Computed values

RuCoPtSi6 [Cmcm, No. 63] / PBEsol / DOS near EF (about ±0.4 eV): 0.371 states/eV per atom
SnO, sheet / LDA / electron affinity χ: 3.28 eV
Sc2O3 [Pbcn, No. 60], lattice fixed to that of Y2O3 / PBE / computed lowest direct band-gap energy E_dir: 3.415 eV; vs measured: unstrained Sc2O3 (Ia-3): band gap 6.0 eV (approximate)
Sn3Se2Te [P-3m1, No. 164], under biaxial strain of +1.5% in the (0001) plane, other dimensions fixed / SevenNet-0 (machine-learned potential) / lowest Γ-point phonon frequency excluding acoustic modes (imaginary reported as negative): -50.08 cm-1
MgBr2, 2D form / LDA / lowest Γ-point phonon frequency excluding acoustic modes (imaginary reported as negative): 96.21 cm-1
TiNb2N3 [I4/mmm, No. 139], uniaxially strained by +2% along [110] / PBE / DOS near EF (about ±0.2 eV): 0.487 states/eV per atom / strain energy per atom: 7.404 meV per atom / axial stress under uniaxial loading (tensile positive): 10.78 GPa
Hf2TiTaO8 [P2, No. 3] / WC / magnetization M: 0.07 μB/atom
InAl2BP4 [R3m] / PBEsol (remark: doubtful: it includes the strain energy of another functional's geometry) / heat of formation: -0.19 eV per atom
Sb2FeGaO6 [R3, No. 146], ε_biax = -3% in the (0001) plane / WC / maximum local spin moment: 3.868 μ_B
In2GaAlO4 [P-3m1] / SevenNet-l3i5 (machine-learned potential) / K0: 113 GPa
MnFe2Ni3 [Pmmm], -1.5% biaxial strain in the (100) plane / PBEsol / longest Mn bond length in the first coordination shell: 2.471 Å / strain along the (100) plane normal: 0.844 %
Pb5C3Ge2 [R3m] / PET-OMAD-S (machine-learned potential) / V/N: 22.8 Å³/atom
rock-salt SnSb / r2SCAN (remark: without LO-TO splitting) / top zone-centre optical mode: 70 cm-1
CoNiSi4 [P4/mmm, No. 123], 1.5 GPa / PBEsol / V/N: 12.5 Å³/atom
rutile GeO2 [P42/mnm], at 7.5 GPa / PBEsol / lowest Γ-point phonon frequency excluding acoustic modes (imaginary reported as negative): 137.4 cm-1 / ε∞ (isotropic average): 4.255 / directionally averaged long-wavelength refractive index: 2.063; vs measured: GeO2 (P42/mnm) at ambient pressure: electronic permittivity 4.1 (in the basal plane); GeO2 (tetragonal, rutile, P42/mnm) at ambient pressure: refractive index 2.05
Cs2HgTe2 [Pbam, No. 55] / PBE (remark: doubtful) / directionally averaged hole effective mass (harmonic mean): 1.835 m_e